DFT results

| compound | symmetry | method | remark | result | expt. |
|---|---|---|---|---|---|
| Co2NiCu | No. 160 | SCAN | - | density of states within about 0.2 eV of the Fermi level 0.772 states/eV per atom; mean Fermi velocity 3.732 10⁵ m/s; spin polarisation near the Fermi level -63.85 %; largest spin moment on one atom 1.871 μB | - |
| NiO | R-3m | LDA | doubtful: it includes the strain energy of another functional's geometry | energy of formation -0.74 eV per atom | formation enthalpy = -239.7 kJ/mol (powder, 298 K, experimental value from Kubaschewski's thermochemical tables) |